## Fe-Co compound Fe$_{3}$Co$_{5}$ in Pmm2, (010) plane strained biaxially by +0.8%
PBEsol results
remark: doubtful
volume per atom: 10.2 Å^3/atom

## cubic Laves phase CaPd$_{2}$, under 1.5 GPa pressure
AM05 results
volume per atom: 18.1 Å^3/atom

## Ni-Cu-Sn compound Ni$_{3}$Cu$_{3}$Sn$_{2}$ in Pm, +2% strain applied along the [100] axis
PBEsol results
volume per atom: 13.1 Å^3/atom

## BiIO$_{2}$Sr in Cmcm, -1% strain applied along the [100] axis
PBEsol+D3 results
volume per atom: 21.9 Å^3/atom
observed: unstrained BiIO2Sr (Cmcm): volume 22.80 Å³/atom (diffraction)